Calculated properties

- Ra₂SrRuO₆ (Fm3̄m): r²SCAN average volume per atom 16.1 Å^3/atom
- aluminum orthotantalate (AlTaO₄) (Pnc2): r²SCAN average volume per atom 10.1 Å^3/atom [expt.: AlTaO4 (C2/m): volume = 11.73 Å³/atom (diffraction)]
- Sc₃MgPd₂ (P4/mmm): r²SCAN average volume per atom 19.6 Å^3/atom
- LaPd₆Al₄ (P6̄m2): r²SCAN average volume per atom 16.6 Å^3/atom
- Rb₃K₃HgF₈ (R3̄m): r²SCAN average volume per atom 21.3 Å^3/atom
- ScTaFeRu (P4mm): r²SCAN average volume per atom 15.4 Å^3/atom
- MgCoZn (Imma): r²SCAN average volume per atom 14.4 Å^3/atom
- Sr₂InGeSe₅ (Cmc2₁): r2SCAN+rVV10 average volume per atom 26.4 Å^3/atom
- Fe3Pt12Ga (P4/mmm): r²SCAN average volume per atom 14.7 Å^3/atom
- BaSr2Ca2F10 (I4/mmm): r²SCAN average volume per atom 15.7 Å^3/atom
- Cs₃AsO₃S (P2₁/m): r2SCAN+rVV10 average volume per atom 25.2 Å^3/atom
- SrLaMg₁₀ (Pmmm): r²SCAN average volume per atom 27.1 Å^3/atom
- La₄CoSn₈ (Pmm2): r²SCAN average volume per atom 28.4 Å^3/atom
- AgSnTeO₆ (C2/c): r²SCAN average volume per atom 13.0 Å^3/atom
- strontium monofluoride (SrF) (Fddd): r²SCAN average volume per atom 26.5 Å^3/atom
- SrLa₂SnO₆ (R3̄): r²SCAN average volume per atom 15.6 Å^3/atom
- Gd₃SnO (Pm3̄m): r²SCAN average volume per atom 22.6 Å^3/atom
- CaLa₇Mn₈O₂₄ (Pm): r2SCAN+U average volume per atom 11.9 Å^3/atom
- MnPd9Zn2 (P4/mmm): r²SCAN average volume per atom 14.6 Å^3/atom
- LiCdSb (F4̄3m): r2SCAN+rVV10 average volume per atom 24.5 Å^3/atom
- Ba₂Pd₃CuGe₄ (P4̄m2): r²SCAN average volume per atom 20.9 Å^3/atom
- europium(III) borate (EuBO₃) (P1̄): r²SCAN average volume per atom 11.8 Å^3/atom [expt.: volume = 11.64 Å³/atom (diffraction)]
- Cs4Bi2CuCl12 (C2/m): r2SCAN+U+rVV10 average volume per atom 30.4 Å^3/atom
- CaCu₂Zn₁₀ (Fmmm): r²SCAN average volume per atom 14.8 Å^3/atom